CuEr2BaO5 in Pnma / PBEsol (remark: of the electrons alone, at long wavelengths) / optical index n: 2.66 / birefringence: 0.658
CdCl2-type NiI$_{2}$ / PBE (remark: of the electrons alone, at long wavelengths) / optical index n: 2.79 / birefringence: 0.749
Li$_{2}$GeO$_{3}$ in #36, on the r2SCAN structure / r2SCAN with independent particles and G0W0's gap, at 589 nm / optical index n: 1.63 / birefringence: 0.0257; vs expt.: refractive index = 1.73 (orthorhombic, at 589 nm, single value)
tarapacaite (CrK$_{2}$O$_{4}$) / B3LYP (remark: of the electrons alone, at long wavelengths) / optical index n: 1.59 / birefringence: 0.00892; vs expt.: refractive index = 1.74 (orthorhombic, at 589 nm, 298 K, anisotropic crystal)
scheelite-type GdLiF$_{4}$ / PBE0 (remark: of the electrons alone, at long wavelengths) / optical index n: 1.49 / birefringence: 0.0335
rock-salt PbTe in #225 / r2SCAN (remark: of the electrons alone, at long wavelengths) / optical index n: 4.77 / birefringence: 0.000; vs expt.: refractive index = 5.5 (at 10600 nm, 298 K)
gadolinium orthoferrite perovskite, using r2SCAN+D4 cell and atomic positions / HSE06 (remark: on the structure from r²SCAN+D4, of the electrons alone, at long wavelengths) / optical index n: 2.26 / birefringence: 0.0403
VKO$_{3}$ in #57 / HSEsol (remark: of the electrons alone, at long wavelengths) / optical index n: 1.73 / birefringence: 0.0803; vs expt.: refractive index = 1.901 (at 589 nm, greatest principal value), size of the birefringence = 0.142
rock-salt AgCl in #225 / RPBE (remark: of the electrons alone, at long wavelengths) / optical index n: 2.13 / birefringence: 0.000; vs expt.: refractive index = 2.0224 (at 1000 nm, 293 K)
LiI in Fm-3m / PBE (remark: of the electrons alone, at long wavelengths) / optical index n: 2.03 / birefringence: 0.000; vs expt.: refractive index = 1.955 (at 589 nm, 298 K)
fluorite-type SrCl$_{2}$ / PBE (remark: of the electrons alone, at long wavelengths) / optical index n: 1.70 / birefringence: 0.000; vs expt.: refractive index = 1.65 (at 589 nm)
zinc-blende BeTe, on the r2SCAN structure / r2SCAN with spin-orbit coupling, by independent particles and with the shift to HSE06's gap, at long wavelengths / optical index n: 2.59 / birefringence: 0.000; vs expt.: refractive index = 2.65 (at 589 nm)
diamond cubic Si / B3LYP (remark: of the electrons alone, at long wavelengths) / optical index n: 3.30 / birefringence: 0.000; vs expt.: refractive index = 3.4 (diamond, 300 K)
o-MnTbO$_{3}$ / RPBE (remark: of the electrons alone, at long wavelengths) / optical index n: 2.66 / birefringence: 0.163
thortveitite-type Mn$_{2}$P$_{2}$O$_{7}$ / PBE+D3 (remark: D3 may have made this false; of the electrons alone, at long wavelengths) / optical index n: 1.86 / birefringence: 0.0590; vs expt.: refractive index = 1.695 (at 589 nm)
HoFeO3 in Pnma / HSE06+D3 (remark: of the electrons alone, at long wavelengths) / optical index n: 2.23 / birefringence: 0.0535; vs expt.: size of the birefringence = 0.042 (orthorhombic perovskite, at 633 nm)
delafossite CuAlO2 in R-3m / RPBE (remark: of the electrons alone, at long wavelengths) / optical index n: 2.35 / birefringence: 0.296
tausonite (TiSrO$_{3}$) / revPBE+D3 (remark: of the electrons alone, at long wavelengths) / optical index n: 2.49 / birefringence: 0.000; vs expt.: refractive index = 2.38 (cubic, at 656.3 nm); TiSrO3 (phase not stated): size of the birefringence = 0.001 (single crystal, 99% 18O-substituted, ferroelectric, approximate low-temperature maximum, zero field, rotating analyzer)
MoNa$_{2}$O$_{4}$ in #227, on the r2SCAN+rVV10 structure / r2SCAN (remark: of the electrons alone, at long wavelengths) / optical index n: 1.68 / birefringence: 0.000; vs expt.: refractive index = 1.714 (powder, at 589 nm, grain immersion)
Ba9SrTi10O30 in P4 / revPBE (remark: of the electrons alone, at long wavelengths) / optical index n: 2.35 / birefringence: 0.231
Al$_{2}$ZnO$_{4}$ spinel in #227 / r2SCAN (remark: of the electrons alone, at long wavelengths) / optical index n: 1.80 / birefringence: 0.000; vs expt.: refractive index = 1.78 (single crystal, at 589 nm, 298 K)
spinel Ga$_{2}$ZnO$_{4}$ / revPBE (remark: of the electrons alone, at long wavelengths) / optical index n: 2.08 / birefringence: 0.000; vs expt.: refractive index = 1.936 (spinel, single crystal, at 800 nm, ellipsometry)
B1 KBr / HSE06+D3 (remark: of the electrons alone, at long wavelengths) / optical index n: 1.58 / birefringence: 0.000; vs expt.: refractive index = 1.54 (IR window material)
trigonal Se in #154 / PBE0 (remark: of the electrons alone, at long wavelengths) / optical index n: 2.29 / birefringence: 0.755; vs expt.: refractive index = 2.5 (hexagonal, in the basal plane, absorption-edge study), size of the birefringence = 1.04 (trigonal)
α-TeO$_{2}$ in #92 / LDA (remark: of the electrons alone, at long wavelengths) / optical index n: 2.48 / birefringence: 0.177; vs expt.: refractive index = 2.26 (at 633 nm), size of the birefringence = 0.16 (paratellurite, single crystal, at 589 nm)
Na$_{2}$SO$_{4}$-V, on the r2SCAN structure / r2SCAN with independent particles and r2SCAN's gap, at 589 nm / optical index n: 1.56 / birefringence: 0.0139; vs expt.: refractive index = 1.477 (at 589 nm, 293 K), size of the birefringence = 0.013 (thenardite)
gamma-AgI / HSEsol (remark: of the electrons alone, at long wavelengths) / optical index n: 2.13 / birefringence: 0.000; vs expt.: refractive index = 2.22 (sphalerite, at 589 nm); AgI (iodyrite, P63mc): size of the birefringence = 0.01 (single crystal, at 589 nm)
CoRbF$_{3}$ in #221 / PBE+D3 (remark: of the electrons alone, at long wavelengths) / optical index n: 1.77 / birefringence: 0.000; vs expt.: refractive index = 1.504 (powder, at 589 nm, grain immersion)
VMg$_{2}$BiO$_{6}$ in #62 / revPBE+D3 (remark: of the electrons alone, at long wavelengths) / optical index n: 2.01 / birefringence: 0.156
fluorite CdF$_{2}$ / r2SCANh (remark: of the electrons alone, at long wavelengths) / optical index n: 1.59 / birefringence: 0.000; vs expt.: refractive index = 1.56 (C1 (fluorite), at 589 nm)
MnNb2O6 in Pbcn, on the r2SCAN+rVV10 structure / HSE06 (remark: on the structure from r²SCAN+rVV10, of the electrons alone, at long wavelengths) / optical index n: 2.24 / birefringence: 0.103
rock-salt NaCl in #225 / RPBE (remark: of the electrons alone, at long wavelengths) / optical index n: 1.54 / birefringence: 0.000; vs expt.: refractive index = 1.53 (at 520 nm)